{"formula": "AgOF", "sg": "P2_1/c", "xc": "r2SCAN", "magnetic moment [μB per atom]": 0.00}
{"formula": "Y2Ti3O9", "sg": "Pnma", "xc": "DD-r2SCANH with spin-orbit coupling", "excess of the least direct gap over the band gap by DD-r2SCANH [eV]": 0.03}
{"formula": "Ho3GaO6", "sg": "Cmc21", "xc": "r2SCAN", "bulk modulus [GPa]": 160}
{"formula": "Sr2SiS4", "sg": "P21/m", "xc": "HSE06", "calculated least direct gap [eV]": 4.17, "lab value": "optical gap = 4.35 eV (roughly, the onset of absorption, at an unstated temperature, by diffuse reflectance, on a powder)"}